compound  space group  system  theory  remark  result  measured
SrCaZrPbO6  R3  -  HSE06  -  calculated band gap 3.89 eV  -
Cs2NaAlF6  Fm-3m  -  PBEsol  -  electron effective mass 0.45 m_e  -
α-quartz silica  -  -  PET-OMAD-S (machine-learned potential)  -  volume 12.9 Å³/atom  volume 12.58 Å³/atom (diffraction)
wurtzite ZnS  P63mc  -1.5% uniaxial strain along [1-100]  r2SCAN  -  lattice constant a 3.768 Å; lattice constant c 6.258 Å; density 4.161 g/cm³; mean distance to the nearest neighbour 2.326 Å; shortest distance from S to its first shell of neighbours 2.326 Å; longest distance from S to its first shell of neighbours 2.333 Å  unstrained ZnS (wurtzite 2H, P63mc): density 4.09 g/cm³ (X-ray density); unstrained ZnS (wurtzite, P63mc): a = 3.811, c = 6.234 Å (from (10-10) surface unit mesh, LEED intensity analysis)
Ag3PO4  P-3m1  -  r2SCAN+D3(BJ)  -  density 6.414 g/cm³; mean distance to the nearest neighbour 1.815 Å; lattice constant a 6.821 Å; mean distance from the Ag site to its 2 nearest neighbours 2.267 Å  Ag3PO4 (cubic, P-43n): density 6.37 g/cm³ (298 K)
tetragonal La1 Mg1 Sn1  I4/mmm, #139  -  r2SCAN  -  resistivity at 300 K 72.8 μΩ cm  -
hexagonal Ba1 Ga1 Pt1  P6₃/mmc, #194  on the lattice of SrPtGa  PBEsol  -  density of states within about 0.2 eV of the Fermi level 0.601 states/eV per atom; Drude plasma energy (mean over directions) 4.921 eV; Drude plasma energy (in the basal plane) 5.170 eV; Drude plasma energy (along c) 4.381 eV; resistivity times mean free path, ρλ (mean over directions) 13.04 10⁻¹⁶ Ω m²; resistivity times mean free path, ρλ (in the basal plane) 13.00 10⁻¹⁶ Ω m²  -
cubic strontium lutetium oxide  Fd3̄m, #227  -  SOGGA  -  volume 15.6 Å³/atom  -
monoclinic zinc molybdate  P2/c, #13  +3% uniaxial strain along [001], other dimensions held  HSE06  -  mean distance to the nearest neighbour 1.844 Å; shortest distance from O to its first shell of neighbours 1.756 Å; longest distance from O to its first shell of neighbours 2.193 Å  -
Ag2ZrSeTe2  Cmc21  -  r2SCAN  -  volume 26.4 Å³/atom  -
cubic Cr1 Ga1 Mn2  Fm3̄m, #225  -  PBEsol  doubtful  density of states within about 0.2 eV of the Fermi level 0.788 states/eV per atom; mean Fermi velocity 2.211 10⁵ m/s; spin polarisation near the Fermi level -74.70 %; largest spin moment on one atom 0.935 μB  -
Nb  Fddd  at 9 GPa  MEAM (force field)  doubtful: it relaxed to a cell whose proportions differ from the given one's by over 8%  lowest optical phonon at the zone centre (negative if imaginary) 80.36 cm⁻¹  -
Au3SF2  Immm  -  PBEsol  -  density of states within about 0.4 eV of the Fermi level 0.221 states/eV per atom; highest zone-centre vibration of the computed cell 365.6 cm⁻¹  -
tetragonal N2 O1 Zr2  I4/mmm, #139  +0.8% biaxial strain in the (001) plane  r2SCAN  -  energy relative to the unstrained cell 1.339 meV/atom; mean in-plane stress, positive in tension 1.651 GPa  -
tetragonal Li1 Rh2 Zr1  P4/mmm, #123  -  HSE12s  -  calculated band gap 0.00 eV  -
tetragonal Au2 Mg1 Ta1  P4/mmm, #123  -  r2SCAN  -  resistivity from phonons at 300 K (in the basal plane) 13.72 μΩ cm; resistivity from phonons at 300 K (along c) 23.42 μΩ cm; electron-phonon coupling constant λ 0.670; electrons' mean free path at 300 K 6.524 nm  -
monoclinic S2 Sn1 Sr1  Cm, #8  -  mBJ  -  electron effective mass 0.24 m_e  -
monoclinic Al1 Ga1 S2 Se1  Cm, #8  -1.2% uniaxial strain along [010]  r2SCAN  -  lattice constant a 12.43 Å; lattice constant b 3.703 Å; lattice constant c 5.501 Å; density 3.478 g/cm³; mean distance to the nearest neighbour 2.259 Å; shortest distance from S to its first shell of neighbours 2.180 Å  -
tetragonal Mo1 Rh2 Zn1  I4/mmm, #139  -  revTPSS  -  volume 13.8 Å³/atom  -
cubic Ge6 O8 Si1  F4̄3m, #216  -  r2SCAN  doubtful  hole mass (harmonic mean over directions) 3.463 m_e  -
Al4Si  I4/m  -  LDA (VWN)  -  density of states within about 0.2 eV of the Fermi level 0.394 states/eV per atom  -
Nb4N5  I4/m  -0.8% biaxial strain in the (001) plane  PBEsol  -  calculated band gap 0.00 eV  -
monoclinic As1 Au2 P1 Sr4  P2/m, #10  -  PET-MAD-S 1.6+D3(BJ) (machine-learned potential)  -  volume 31.4 Å³/atom  -
tetragonal Ga5 La1 Ru1  P4/mmm, #123  -  r2SCAN  -  resistivity from phonons at 300 K (in the basal plane) 27.58 μΩ cm; resistivity from phonons at 300 K (along c) 31.34 μΩ cm; electron-phonon coupling constant λ 0.549; electrons' mean free path at 300 K 5.828 nm  -
monoclinic Co1 Cu8 Ni1  P2/m, #10  -  r2SCAN  -  density of states within about 0.2 eV of the Fermi level 0.407 states/eV per atom; spin polarisation near the Fermi level -28.93 %; largest spin moment on one atom 2.016 μB  -
B2 MgLa  -  -  PET-OMAD-S (machine-learned potential)  -  volume 30.0 Å³/atom  volume 31.17 Å³/atom (diffraction)
MgLu2SiO6  I4/m  -  MACE-MPA-0 (machine-learned potential)  -  volume 10.1 Å³/atom  -
Ti2Ta2Mo  P-1  -  HSE12s  -  density of states within about 0.4 eV of the Fermi level 0.920 states/eV per atom  -
tetragonal Mg6 Ni1 Pd4 Pt1  I4/mmm, #139  +1.6% uniaxial strain along [001], other dimensions held  PBEsol  -  calculated band gap 0.00 eV  -
Hf2Zr2CN3  Pmm2  -  r2SCAN  -  electron-phonon coupling constant λ 0.654; electrons' mean free path at 300 K 5.967 nm  -
rhombohedral Ge1 Sc2 Se4  R3m, #160  -  optB88-vdW  -  formation energy -1.33 eV/atom  -
hexagonal Mn₃Ge  P6₃/mmc, #194  +1.2% biaxial strain in the (11-20) plane  PBEsol  -  calculated band gap 0.00 eV  unstrained Mn3Ge (phase not stated): band gap 0 eV (a metal, no gap)